Calculated properties

compound; space group; experiment; functional; volume [Å3/atom]
In; I4/mmm; volume = 25.49 Å³/atom (diffraction); r²SCAN; 26.7
YSc₄Al₂N₇; Cm; -; PBEsol; 10.9
Bi₂Sb₄Te₉; C2/m; -; PET-OMAD-S+D3(BJ) (machine-learned potential); 30.3
LiCdSn; P6₃/mmc; -; PET-MAD-S 1.6 (machine-learned potential); 22.3
ordered Hf₀.₅Zr₀.₅O₂; Pc; -; PBEsol; 11.1
TaNbP2O10; P4mm; -; SevenNet-l3i5+D3(BJ) (machine-learned potential); 12.2
Na₂AgCu₃Cl₆; P31m; -; PET-OMat-S (machine-learned potential); 23.7
NbC; F4̄3m; NbC (Fm-3m): volume = 11.16 Å³/atom (diffraction); PBE; 14.3